Computed values

When GeSi9C2 (P3m1) is calculated with GFN1-xTB (tight binding), the volume per atom is 18.7 Å³ per atom.
When KEuPd₅Cu₅ (Cmm2) is calculated with revPBE+U, the volume per atom is 18.1 Å³ per atom.
When Y₂GaSn₂As (Amm2) (-2.4% uniaxial strain parallel to [100]) is calculated with DFT (PBE), the volume per atom is 23.9 Å³ per atom.
When KAgBr₂ (P3̄m1) is calculated with DFT (PBEsol), the volume per atom is 28.1 Å³ per atom.
When CdZnS2 (P3m1) is calculated with DFT (PBE), the volume per atom is 23.1 Å³ per atom.
When Ba2SbTaO6 (P4/mmm) is calculated with MACE-MPA-0 (machine-learned potential), the volume per atom is 15.6 Å³ per atom.
We ran MACE-MPA-0 (machine-learned potential) on TiZr₂O₆ (Immm) (pressure: 3 GPa) and found that its volume per atom is 10.6 Å³ per atom.
When Ta₂WMo₃C₆ (Cm) is calculated with PET-OMat-S (machine-learned potential), the volume per atom is 10.8 Å³ per atom.
When titanium orthosilicate (Cmmm) is calculated with DFT (PBEsol), the volume per atom is 9.2 Å³ per atom.
When NaP (P212121) is measured, the volume is 21.60 Å³/atom (diffraction). We ran SCAN on sodium monophosphide (P4/mmm) and found that its volume per atom is 17.4 Å³ per atom.
Experiment gives unstrained MoGe2 (Pnma) a volume of 15.65 Å³/atom (diffraction). When β-MoGe2 (I4/mmm) (+1% biaxial strain in the (001) plane) is calculated with DFT (PBE), the volume per atom is 15.6 Å³ per atom.
When CsBi₂ (Fd3̄m) is calculated with SevenNet-l3i5 (machine-learned potential), the volume per atom is 39.5 Å³ per atom.